formula; space group; case; method; theoretical band gap [eV]; expt.
PtNbTaS6; Cm; -; TASK; 0.00; -
ZrSiTe; -; sheet, +1% uniaxial strain along a shortest lattice vector; DFT (PBEsol); 0.00; -
AlCoRuTa; Pmmm; -; HISS; 0.00; -
PtSnTiS6; P3m1; biaxial ε∥ = +1.6%, (0001) plane; r2SCAN+rVV10; 0.43; -
3R-GaCuO2; -; +1.5% uniaxial strain parallel to [11-20]; HSE06 hybrid DFT; 2.38; unstrained GaCuO2 (R-3m): band gap 2.55 eV (powder, optical absorption)
SnCoMnZr; F-43m; -; HSE06 hybrid DFT; 1.01; -
SnPdAg2; P2_1/m; -; WC; 0.00; -
Pb5MgSe2Te4; P3m1; -; DFT-LDA; 0.70; -